DFT results

When La4PtTe3 (Cmmm, no. 65) is calculated with DFT (r2SCAN), the theoretical band gap is 0.0 eV. We ran hybrid DFT (HSE06) on K2SrNb2O7 (I4/mmm) and found that its theoretical band gap is 2.9 eV. We ran hybrid DFT (HSE06) on Sr2Ac2O5 (Cmce) and found that its theoretical band gap is 5.0 eV. We ran hybrid DFT (HSE06) on scandium(III) chloride (R-3, no. 148) and found that its theoretical band gap is 5.2 eV. When RbZnScTe3 (Cmcm, no. 63) is calculated with G0W0 with spin-orbit coupling, the theoretical band gap is 2.1 eV. When antiperovskite Ca3SnO (Pm-3m, no. 221) is calculated with r2SCANh, the theoretical band gap is 0.5 eV. When NaLuO2 (R-3m, no. 166) is calculated with hybrid DFT (HSE06), the theoretical band gap is 5.6 eV. When K2CdSnTe4 (I-42m, no. 121) is calculated with DFT (r2SCAN), the theoretical band gap is 1.1 eV. We ran hybrid DFT (HSE06) on ordered Mg0.4Cd0.2Zn0.4S (Cm, no. 8) and found that its theoretical band gap is 3.6 eV. When SrZr(BO3)2 (R-3, no. 148) is calculated with hybrid DFT (HSE06), the theoretical band gap is 6.5 eV. When YBi15O24 (Pm) is calculated with G0W0 with spin-orbit coupling, the theoretical band gap is 2.7 eV. We ran G0W0 with spin-orbit coupling on CsAuTe (Pmma, no. 51) and found that its theoretical band gap is 2.3 eV. When L21 ScNi2Al is calculated with DFT-PBEsol, the theoretical band gap is 0.0 eV. We ran hybrid DFT (HSE06) on defect chalcopyrite zinc gallium telluride and found that its theoretical band gap is 1.9 eV. In the lab, it shows a band gap of 1.35 eV (defect chalcopyrite, 298 K, structure uncertain). When alpha-PbO2-type stannic oxide (Pbcn, no. 60) is calculated with G0W0 with spin-orbit coupling, the theoretical band gap is 3.7 eV. In experiments on SnO2 (Pbcn), the band gap is 3.74 eV (film, optical transmission). When Y6BiS3 (P21/m) is calculated with DFT (r2SCAN), the theoretical band gap is 0.0 eV. We ran hybrid DFT (HSE06) on Li2B2Se5 (Cmcm) and found that its theoretical band gap is 2.8 eV. When Pd6Cu7 (I4/mmm) is calculated with DFT (r2SCAN), the theoretical band gap is 0.0 eV. We ran hybrid DFT (HSE06) on GaGeS (P-3m1) and found that its theoretical band gap is 0.7 eV. We ran r2SCAN+rVV10 on SbAsTeSe2 (R3m, no. 160) and found that its theoretical band gap is 0.3 eV. We ran DD-RSH-CAM with spin-orbit coupling on orthorhombic Y2TiO5 (Pnma) and found that its theoretical band gap is 6.9 eV. We ran DFT-PBEsol on NaTl-type LiIn and found that its theoretical band gap is 0.0 eV. We ran an optimally tuned hybrid with spin-orbit coupling on γ-Sr2GeSe4 and found that its theoretical band gap is 3.3 eV. As measured, it has a band gap of 2.0 eV (optical). We ran DD-r2SCANH with spin-orbit coupling on post-perovskite calcium tin oxide and found that its theoretical band gap is 5.5 eV. In the lab, CaSnO3 (orthorhombic perovskite) shows a band gap of 4.4 eV.